DFT results

hexagonal CaNi$_{4}$PbSi$_{2}$ (space group #187), $\mathrm{V_{Pb}}^{×}$, supercell of 32 atoms by DFT (PBEsol) => average nearest-neighbor outward relaxation at the defect site 0.022 Å, maximum host-atom displacement Δr$_{max}$ 0.186 Å
monoclinic RuNi$_{3}$N(010) (space group #12), 11.8 Å slab by DFT (PBE) => near-Fermi-level density of states (DOS, window half-width ≈ 0.2 eV) 1.004 states/eV per atom
tetragonal LiInO$_{2}$ (lithium indate) (space group #141), $\mathrm{Ni_{Li}}$, 10% Ni doping, +1.2% biaxial strain in the (001) plane by DFT (PBEsol) (remark: doubtful: the moment doesn't fit the electron count, so bands are partly filled on this k-mesh) => computed largest gap near E$_{F}$ 0.249 eV, computed HOMO-LUMO energy gap ΔE$_{HL}$ 0.000 eV [observed: LiInO2 (I41/amd): optical gap = 4.0 eV (from a Tauc plot, at an unstated temperature, by diffuse reflectance, on a powder)]
1T-PtSSe, ultrathin sheet, 2-layer stack by DFT (PBE) (remark: doubtful) => IP 5.76 eV